Calculations on Zn4Si10O23F2 (space group P21212) with r²SCAN yield a cell volume per atom of 14 A^3/atom.
With r2SCAN+rVV10, we obtain for PHF4 (tetrafluorophosphorane) (space group Cmcm) a cell volume per atom of 12 A^3/atom.
With r2SCAN+rVV10, we obtain for the (11-22) surface of BiGe2O6 (space group P-31m) a surface energy σ of 1.0 J m-2.
With r2SCAN0, we obtain for Y2W3O12 (yttrium tungstate) (space group P-1) a cell volume per atom of 16 A^3/atom.
With a thermal average over PBEsol's bands (fitted to HSE06's, with spin-orbit coupling), we obtain for 2H-moly disulfide (carriers: electrons) an electron conductivity mass m*c from the HSE06 band structure of 0.650 m0.
Calculations on LaLuWB6 (space group Pbam) with r²SCAN yield a magnetic moment of 0.0 μB/atom.
With r²SCAN, we obtain for ScAlB4 (space group Cmmm) a bulk modulus K of 192 GPa.
Calculations on vanadium aluminium carbide MAX phase (space group P63/mmc) with r²SCAN yield a heat of formation of -0.6 eV atom⁻¹. When it is measured, the formation enthalpy is -188.3 kJ/mol (298 K, from measured equilibrium temperature).
With GGA-PBEsol, we obtain for Co2LuSi2 (space group I4/mmm) a ρph(300 K) along the highest-conductivity axis, with SOC of 9.69 μΩ·cm, a ρ_max/ρ_min over crystal directions (SOC included) of 1.81, a Ziman resistivity ρe-ph at T = 77 K with spin-orbit coupling (SOC) of 1.70 μΩ·cm, a phonon-limited TCR at room temperature with SOC of 0.394 % per K, a Drude momentum relaxation time at room temperature including spin–orbit interaction of 21.9 fs and a PBEsol+SOC intraband plasma frequency of 4.03 eV.
Calculations on the Ga2Ru4NbTi(111) surface (space group P4/mmm) with GGA-PBEsol yield a surface energy σ of 2.7 J m-2.
Calculations on CeBaN2 (space group P63/mmc) with r²SCAN yield a cell volume per atom of 19 A^3/atom.
Calculations on LuCsGeO4 (space group Pna21) with r2SCANh yield a high-frequency dielectric constant ε∞ of 2.64, a lowest optical phonon frequency at Γ of -59 1/cm and a wavenumber of the highest vibrational mode at the Brillouin zone center with TO–LO splitting of 934 1/cm.